First-principles data

We ran PET-OMat-S (machine-learned potential) on omega-phase Ti and found that its volume is 17.1 Å³/atom. As measured, Ti (P63/mmc) has a volume of 17.66 Å³/atom (diffraction). When monoclinic ZrO2 in P21/c is calculated with SevenNet-0 (machine-learned potential), the volume is 12.2 Å³/atom. In the lab, it shows a volume of 11.72 Å³/atom (diffraction).